When LiBeAs [P4/nmm, tetragonal] (-1% [100] uniaxial strain) is calculated with WC, the volume is 14.1 Å³ per atom. In experiments on unstrained LiBeAs (P4/nmm), the volume is 14.57 Å³/atom (diffraction).
When K2PtSeS [Pmmm] (-1.6% biaxial strain in the (001) plane) is calculated with PET-OMat-S (machine-learned potential), the lowest optical phonon at the zone centre (negative if imaginary) is 32.40 cm⁻¹.
We ran LAK on a sheet of BiAs5Se2Te7 and found that its hole mass (harmonic mean over directions) is 0.342 m_e.
When Al3PAsSb [P3m1] (at 8 GPa) is calculated with r2SCAN meta-GGA, the mean electron effective mass is 0.32 electron masses.
When ZrGeO4 [P2_1/m, monoclinic] is calculated with SevenNet-l3i5 (machine-learned potential), the lowest optical phonon at the zone centre (negative if imaginary) is 73.33 cm⁻¹.
We ran MACE-MPA-0 (machine-learned potential) on In3AlGa2N6 [P31m] (-3% uniaxial strain along [0001]) and found that its volume is 13.4 Å³ per atom.
When WMoC [P3m1] (-4.5% uniaxial strain along [1-100], other dimensions held) is calculated with MS2, the density of states within about 0.2 eV of the Fermi level is 0.467 states/eV per atom and the mean Fermi velocity is 6.773 10⁵ m/s.
When MgZn4O5 [R3m] (-2.25% biaxial strain in the (0001) plane, other dimensions held) is calculated with DFT (PBE), the mean distance to the nearest neighbour is 1.966 Å, the shortest distance from O to its first shell of neighbours is 1.950 Å and the longest distance from O to its first shell of neighbours is 1.977 Å.
We ran r2SCAN meta-GGA on ordered NiGe0.25Si0.75 [R3, rhombohedral] (+2.4% biaxial strain parallel to (0001)) and found that its volume is 11.8 Å³ per atom.
When Pb2STe [R3m] is calculated with HSEsol, the calculated smallest direct gap is 1.640 eV.
When B20 CrSi (+1.5% [111] uniaxial strain) is calculated with CHGNet 0.3.0 (machine-learned potential), the energy relative to the unstrained cell is 0.613 meV/atom and the uniaxial stress, positive in tension is 1.085 GPa.
We ran DFT (PBE) on PdPtSi2 [P21/m] and found that its density is 9.750 g/cm³, its mean distance to the nearest neighbour is 2.445 Å, its lattice constant a is 5.622 Å, its lattice constant b is 3.576 Å, its lattice constant c is 6.060 Å and its β of the conventional cell is 90.16 °.
We ran SevenNet-l3i5 (machine-learned potential) on PbTaNb2O6 [Amm2, orthorhombic] and found that its volume is 13.5 Å³ per atom.
When Li2HOI [Pnma, orthorhombic] is calculated with HSE06@PBE, the calculated band gap is 5.43 eV.
When ordered Na0.5Li0.5Si [C2/c, monoclinic] is calculated with PET-OMat-S (machine-learned potential) (remark: without LO-TO splitting), the highest zone-center phonon frequency is 547 cm⁻¹.
We ran r2SCAN meta-GGA on Ta2ZrMoC2 [P3m1, trigonal] (at the lattice parameters of Ta2VMoC2) and found that its density of states within about 0.2 eV of the Fermi level is 0.430 states/eV per atom.